| compound | space group | system | method | remark | result | lab value |
|---|---|---|---|---|---|---|
| GePbC3 | R-3m | - | rVV10 | without LO-TO splitting | top zone-centre optical mode 1070 cm-1 | - |
| GaIn2N3 | P3m1 | - | DFT-LDA | doubtful: the gap is so narrow that the bands may be crossed or inverted | computed E_g (direct) 0.024 eV | - |
| Hf3Mn2In | Cmmm | - | DFT (PBEsol) | - | computed electronic band gap 0.00 eV | - |
| AlCuNi2 | I4/mmm | under biaxial strain of -0.5% in the (001) plane | HSE06 hybrid DFT | - | volume 11.3 Å^3/atom | - |
| InAg2PdCo | P3m1 | - | HSE06 hybrid DFT | - | lowest Γ-point phonon frequency excluding acoustic modes (imaginary reported as negative) 88.61 cm-1 | - |
| Pt2Hf | I4/mmm | - | DFT (PBEsol) | - | bulk modulus K 215 GPa | - |
| H4PbNCl3 | R3 | - | HSE06 hybrid DFT | - | computed E_g (direct) 3.757 eV | - |
| BaSe2 | I4/mmm | - | DFT (PBEsol) | doubtful | harmonic average of the effective mass of holes over crystal directions 0.734 m_0 | - |
| CdKAs | P4/nmm | - | DFT (PBEsol) | - | unit-cell edge length a 4.516 Å; c-axis lattice parameter 7.871 Å; volumetric mass density 4.686 g cm⁻³; mean NN distance 2.986 Å | - |
| ordered MoS1.5Se0.5 | Pm | - | sX-LDA | - | computed electronic band gap 1.08 eV | MoS1.5Se0.5 (alloy, P63/mmc): optical gap = 1.79 eV (1 layer, photoluminescence) |
| In2AlGaN3As | Cm | - | DFT (PBEsol) | without LO-TO splitting | top zone-centre optical mode 578 cm-1 | - |
| Pd2YMg2 | I4/mmm | - | r2SCAN meta-GGA | - | volume 20.1 Å^3/atom | - |